According to DFT (PBEsol), the (11-20) surface of LiAgCl2 (R-3m) (7.4 Å film) has an EA of 3.33 eV.

At the DFT (PBE) level, a sheet of Pb3BiSb5Te12 shows an EA of 4.43 eV.

According to DFT (PBE), the (100) ordered Ge₀.₅Si₀.₅O₂ surface (Pmn2₁) (5.6 Å thick film) has an EA of 4.82 eV.

According to DFT (PBE), the (11-20) surface of CuPt-ordered Ga2PAs (R3m) (3.9 Å film) has an EA of 3.68 eV.

At the DFT (PBEsol) level, a (010) film of PbTe (about 8 Å thick) shows an EA of 4.20 eV.

At the DFT (PBEsol) level, the (010) Cd₂HgSTe₂ surface (Imm2) (6.7 Å thick film) shows an EA of 4.34 eV.

At the DFT (PBE) level, the (100) In₂GaAs₃ surface (Imm2) (6.3 Å thick film) shows an EA of 4.53 eV.

According to DFT (PBE), the (110) sphalerite-type cadmium selenide surface (8.6 Å thick film) has an EA of 4.39 eV. As measured, CdSe (P63mc) has an electron affinity of 4.95 eV (approximate value).

At the DFT (PBE) level, the (110) 3C-silicon carbide surface (H-capped slab of thickness 6.2 Å) shows an EA of 2.73 eV.

According to DFT (PBEsol), the (100) ordered Ge₀.₇₅Si₀.₂₅ surface (C2/m) (H-capped slab of thickness 6.5 Å) has an EA of 3.64 eV.

At the PBE0@PBE level, a 2D sheet of PbCdTe₂ (R3m) (thickness 1 layer) (remark: doubtful) shows an EA of 4.03 eV.

According to PBEsol+D3, the (110) surface of RbCl (Pm-3m) (8.2 Å film) has an EA of 0.47 eV. Experiment gives RbCl (Fm-3m) an electron affinity of 0.5 eV (film, photoelectric yield with synchrotron radiation).

At the HSE06 hybrid DFT level, the (010) marcasite-type ruthenium diarsenide surface (Pnnm) (12.3 Å thick film) shows an EA of 4.65 eV.

At the DFT (PBE) level, the (100) Pb₆S₅Se surface (C2/m) (19.2 Å thick film) shows an EA of 4.10 eV.

At the BLYP level, the (100) alpha-cristobalite silica surface (10.2 Å thick film) shows an EA of 4.73 eV. When SiO2 (amorphous) is measured, the electron affinity is 0.9 eV (298 K).

At the r2SCAN meta-GGA level, the (110) ordered Mg₀.₅Cd₀.₅O surface (P4/mmm) (11.5 Å thick film) shows an EA of 3.44 eV.

At the DFT (PBEsol) level, a slab model of the (100) surface of ZrO₂ (zirconia) (thickness ~8 Å, S replacing the outermost O atoms) shows an EA of 5.25 eV.

According to r2SCAN+D3(BJ)-ATM, the (100) surface of orthorhombic MgGeN2 (Pna21) (11.0 Å film) has an EA of 3.22 eV.

At the rev-vdW-DF2 level, a sheet of SnPb3O4 (I4mm) (2 layers) (remark: doubtful) shows an EA of 3.43 eV.

At the DFT (PBEsol) level, the (010) surface of Pb4SSeTe2 (C2/m) (4.4 Å film) shows an EA of 3.43 eV.

At the DFT (PBEsol) level, the (010) monoclinic sodium hydroxide surface (P2₁/m) (5.1 Å thick film) shows an EA of 1.70 eV.

According to HSE06@PBE, the (100) surface of RbGeCl3 (P21/m) (16.4 Å film) has an EA of 1.79 eV.

According to r2SCAN meta-GGA, the (11-20) surface of AgGaNBr (R3m) (6.6 Å film) has an EA of 4.77 eV.

At the WC level, the (11-20) In₃P₂As surface (P3m1) (8.4 Å thick film) shows an EA of 4.03 eV.

According to DFT (PBEsol), a 2D sheet of CrCl₃ (chromium(III) chloride) has an EA of 4.72 eV.

At the DFT (PBEsol) level, the (010) Si₂GeN₄ surface (P2₁/m) (5.9 Å thick film) shows an EA of 4.55 eV.

According to rev-vdW-DF2, a 2D sheet of ordered GeS₀.₅Se₀.₂₅Te₀.₂₅ (Cm) (thickness 1 layer) (remark: doubtful) has an EA of 3.80 eV.

According to DFT (PBE), the (001) ordered Sn₀.₅Si₀.₅O₂ surface (P2₁) (9.4 Å thick film) has an EA of 5.65 eV.

According to HSE06 hybrid DFT, the (010) ordered Ge₀.₂₅Si₀.₇₅ surface (P2₁/m) (H-capped slab of thickness 5.8 Å) has an EA of 2.76 eV.

At the DFT-LDA level, a 2D sheet of β-triniobium octabromide (2L) shows an EA of 4.53 eV.

At the PBE+D3(BJ) level, the (010) PbSn₃O₈ surface (Cmmm) (10.4 Å thick film) shows an EA of 6.96 eV.

According to r2SCAN+D4, a 2D sheet of Bi₅SbTe₉ has an EA of 4.30 eV.